HgZn4S4Se (R3m) by HLE16 -> theoretical widest gap near the Fermi level 2.036 eV, theoretical gap between filled and empty levels 2.036 eV
Pb5S2Se2Te (Cm) by hybrid DFT (HSE06) -> theoretical widest gap near the Fermi level 0.933 eV, theoretical gap between filled and empty levels 0.933 eV
rhombohedral lanthanum gallate (R-3c, #167), aluminum-on-gallium substitution (AlGa), 1 in 8 by DFT (LDA) -> theoretical widest gap near the Fermi level 3.868 eV, theoretical gap between filled and empty levels 3.868 eV [expt.: undoped LaGaO3 (orthorhombic perovskite, Pnma): band gap 4.4 eV]
ordered NbGa1.5Al1.5 (P-4m2, #115), neutral gallium-on-niobium antisite defect (GaNb), 32-atom cell by B1WC (remark: doubtful) -> theoretical widest gap near the Fermi level 0.331 eV, theoretical gap between filled and empty levels 0.331 eV
Nb2Tl5S4Br9 (C2/m), In substituting for Tl (6-fold site), 1 in 10 by TASK -> theoretical widest gap near the Fermi level 2.226 eV, theoretical gap between filled and empty levels 2.226 eV
wolframite-type magnesium molybdate (P2/c, #13), phosphorus-on-oxygen substitution (PO) (next to 1 Mg and 2 Mo), 6.25% P by TPSSh (remark: doubtful) -> theoretical widest gap near the Fermi level 1.142 eV [expt.: MgMoO4 (C2/m): optical gap 4.97 eV (the energy at which the edge's Urbach tails converge, from 100 to 500 K, by optical absorption, on a single crystal)]
CaFeGaO4 (Cmcm, #63) by HISS -> theoretical widest gap near the Fermi level 5.146 eV, theoretical gap between filled and empty levels 5.146 eV, largest spin moment on one atom 4.023 μB
Sr6GeO8 (Fm-3m) by DFT (LDA) -> theoretical widest gap near the Fermi level 1.526 eV, theoretical gap between filled and empty levels 1.526 eV